Calculated properties

Calculations on As2 Ba1 Li2 (Immm, No. 71) with HSEsol yield a net magnetic moment of 0.00 μB/atom.

With r²SCAN, we obtain for AlBO3 (C2/c) a shear modulus of 191 GPa and a Young's modulus of 461 GPa.

Calculations on Cs2 Fe2 O3 Se1 (Pnc2, No. 30) with r²SCAN yield a density of 4.65 g/cm³, an energy above competing phases of 12 meV/atom and a cohesive energy of 4.29 eV/atom.

With GGA-PBE, we obtain for stibnite (Sb<sub>2</sub>S<sub>3</sub>) a volume of 26.6 Å³/atom. Experimentally, it has a volume of 24.37 Å³/atom (diffraction).

Calculations on Fr4 Po2 Se1 Sn1 (C2/c, No. 15) with r²SCAN+rVV10 yield a volume of 50.0 Å³/atom.

Calculations on F6 Rb1 Sb1 (Fm-3m, No. 225) with GGA-PBE yield a volume of 27.0 Å³/atom.

Calculations on pyrochlore Lu<sub>2</sub>Ti<sub>2</sub>O<sub>7</sub> with r²SCAN yield a formation energy of -3.60 eV/atom.

With r²SCAN, we obtain for Al1 As3 Ca3 (Pnma, No. 62) a formation energy of -1.27 eV/atom.

With r²SCAN, we obtain for Ga3 Ni2 Sr1 (P6/mmm, No. 191) a volume of 16.7 Å³/atom.

Calculations on Ga2 Pt1 Yb1 (Cmcm, No. 63) with GGA-PBE yield a formation energy of -0.81 eV/atom.

With r²SCAN, we obtain for Co3 Fe3 Ge2 (P-4m2, No. 115) a volume of 11.5 Å³/atom.

Calculations on As1 Ni1 O5 V1 (C2/c, No. 15) with r²SCAN+U yield a density of 4.70 g/cm³ and an energy above competing phases of 46 meV/atom.

With GGA-PBE, we obtain for GdRhS2 (P4/mmm) a largest atomic moment of 6.85 μB, a magnetisation of 0.00 T, a size of the spin polarisation at Fermi level of 0.0 % and a lead of parallel spins over the best other order of -1 meV per magnetic atom.

Calculations on Ba1 P3 (P2<sub>1</sub>/c, No. 14) with r²SCAN+rVV10 yield a volume of 25.0 Å³/atom.

With r²SCAN+rVV10, we obtain for Br1 O3 Rb1 (R3m, No. 160) a formation energy of -0.73 eV/atom. Experimentally, it has a formation enthalpy of -367 kJ/mol (at 298 K, from a table of recommended values).

With r²SCAN, we obtain for La2 Na1 P1 S2 (P-3m1, No. 164) a volume of 26.4 Å³/atom.